Calculated properties

Experiment gives unstrained CdS (P63mc) a thermal conductivity of 20 W/(m K) (283 K, handbook value). Experiment gives unstrained CdS (greenockite, P63mc) a thermal conductivity of 14 W/(m K) (in the basal plane). Experiment gives unstrained CdS (wurtzite, P63mc) a thermal conductivity of 0.2 W/(cm K) (along c). According to PBEsol, zinc blende cadmium monosulfide (-2% [001] uniaxial strain) has a lowest optical phonon at the zone centre (negative if imaginary) of 229.8 cm⁻¹, a mean lattice thermal conductivity at 300 K of 15.23 W/(m K), a lattice thermal conductivity across the c axis at 300 K of 15.60 W/(m K), a lattice thermal conductivity along the c axis at 300 K of 14.50 W/(m K) and a mean lattice thermal conductivity at 300 K with a single isotope of each element of 16.05 W/(m K).

At the r²SCAN level, fergusonite yttrium orthotantalate in C2/c shows a lowest optical phonon at the zone centre (negative if imaginary) of 114.5 cm⁻¹, a mean electronic relative permittivity of 4.288 and a long-wavelength refractive index (mean over directions) of 2.071.

According to WC, orthorhombic MnAlF5 in Immm ((100) biaxial strain, ε = +2.4%) has a lowest optical phonon at the zone centre (negative if imaginary) of 83.26 cm⁻¹.

According to SevenNet-0 (machine-learned potential), Ti2NbMoAl4 in Pmmm (remark: doubtful: it relaxed to a cell whose proportions differ from the given one's by over 8%) has a lowest optical phonon at the zone centre (negative if imaginary) of 35.51 cm⁻¹.

According to PET-OMAD-S (machine-learned potential), cubic ScZrRhCu in F-43m ((001) biaxial strain, ε = +2.25%) has a lowest optical phonon at the zone centre (negative if imaginary) of 63.21 cm⁻¹.

At the HSE06 level, tetragonal Ba2CaScSb2 in P-4m2 shows a lowest optical phonon at the zone centre (negative if imaginary) of 45.79 cm⁻¹.

At the PBEsol level, orthorhombic Al5P2As2Sb in Imm2 shows a lowest optical phonon at the zone centre (negative if imaginary) of 57.67 cm⁻¹.

According to PBEsol, tetragonal CaZnO2 in P-4m2 has a lowest optical phonon at the zone centre (negative if imaginary) of 183.0 cm⁻¹, a mean electronic relative permittivity of 4.586 and a long-wavelength refractive index (mean over directions) of 2.142.

At the PET-OMat-S (machine-learned potential) level, tetragonal HfZrPdZn in P4mm shows a lowest optical phonon at the zone centre (negative if imaginary) of 93.07 cm⁻¹.

At the HSE06 level, InAl2NAs2 in Immm shows a lowest optical phonon at the zone centre (negative if imaginary) of 67.84 cm⁻¹.

According to r²SCAN, rhombohedral Ca2LaTaO6 in R-3 (10 GPa) has a lowest optical phonon at the zone centre (negative if imaginary) of 91.92 cm⁻¹, a mean electronic relative permittivity of 4.121, a long-wavelength refractive index (mean over directions) of 2.030 and a birefringence (extraordinary less ordinary index) of -0.031.

According to r²SCAN, rhombohedral Ca2AuO2Br in R-3m (biaxially strained by -4.5% in the (0001) plane, cell otherwise fixed) has a lowest optical phonon at the zone centre (negative if imaginary) of 80.12 cm⁻¹, a mean electronic relative permittivity of 4.319, a long-wavelength refractive index (mean over directions) of 2.078 and a birefringence (extraordinary less ordinary index) of -0.092.